trigonal S$_5$SeSn$_2$Ti [P3m1] | DFT (LDA) | volume 21 Å3/atom
tetragonal In$_2$Ni$_4$PSbTi$_4$ [I$\bar{4}$] | DFT-PBEsol (remark: doubtful) | hole eff. mass (directional harmonic avg.) 0.734 m₀
tetragonal PtTe [P4$_2$/mmc] | DFT (LDA) | calculated band gap 0.0 eV [lab value: PtTe (R-3m): band gap 0 eV (a metal, no gap)]
Zn3Cd2HgTe6 [P3m1] | DFT-PBEsol | calculated band gap 0.3 eV
tetragonal ordered Zn$_{0.5}$Cd$_{0.5}$O [P$\bar{4}$m2] | DFT-PBEsol (remark: doubtful: two programs disagree under PBEsol) | mean κ$_{lat}$ (T = 300 K) 17.60 W/(m·K) | 300 K lattice thermal conductivity (LTC) transverse to the c axis 19.62 W/(m·K) | c-axis phonon thermal conductivity κ$_{ph}$ at T = 300 K 13.55 W/(m·K) | κ$_l$,avg (300 K, no isotope scattering) 18.63 W/(m·K)
HfNb2Pt [P42/mmc] | rSCAN | average DOS within approximately ±0.2 eV of the Fermi level 0.653 states/eV per atom
rhombohedral Ta$_2$W$_5$ [R$\bar{3}$m] | OFR2 | formation enthalpy -0.1 eV per atom
tetragonal AgCuTi [I4mm] | DFT-PBEsol | stiffness matrix element C33 214.6 GPa | stiffness matrix element C44 75.96 GPa | largest local magnetic moment (spin contribution) 0.269 Bohr magnetons